DFT results

With r²SCAN+rVV10, we obtain for PbFeO₄B (Pnma) an average volume per atom of 12.3 A^3/atom. Experimentally, it has a volume of 12.39 Å³/atom (293 K, diffraction).
Calculations on Ga2AlAsSe3 (Cm) with r2SCAN meta-GGA yield an average volume per atom of 24.6 A^3/atom.
Calculations on Bi₂Pm (Pnma) with r2SCAN meta-GGA yield an average volume per atom of 31.5 A^3/atom.
With r2SCAN meta-GGA, we obtain for Zn4SeS3 (R3m) an average volume per atom of 20.3 A^3/atom.
Calculations on BaMg2S3 (Immm) with r2SCAN meta-GGA yield an average volume per atom of 23.1 A^3/atom.
With r2SCAN meta-GGA, we obtain for RuMgLa (Cmce) an average volume per atom of 24.1 A^3/atom.
Calculations on Ag2CdSnTe3S (P1) with r²SCAN+rVV10 yield an average volume per atom of 30.8 A^3/atom.
With r2SCAN meta-GGA, we obtain for He₂Ba₂CuScO₄ (P4/mmm) an average volume per atom of 14.4 A^3/atom.
Calculations on Ni₄ScSi (Cmmm) with r2SCAN meta-GGA yield an average volume per atom of 12.5 A^3/atom.
With r²SCAN+D4, we obtain for HgC₄N₂H₄Br₂ (C2/m) an average volume per atom of 14.3 A^3/atom. When it is measured, the volume is 14.24 Å³/atom (100 K, diffraction).
With r²SCAN+U, we obtain for Sr₄Mg₃BeCo₄P₈O₃₂ (P1) an average volume per atom of 11.7 A^3/atom.
With r2SCAN meta-GGA, we obtain for rock salt ytterbium monoxide an average volume per atom of 13.6 A^3/atom. Experiment gives it a volume of 14.35 Å³/atom (diffraction).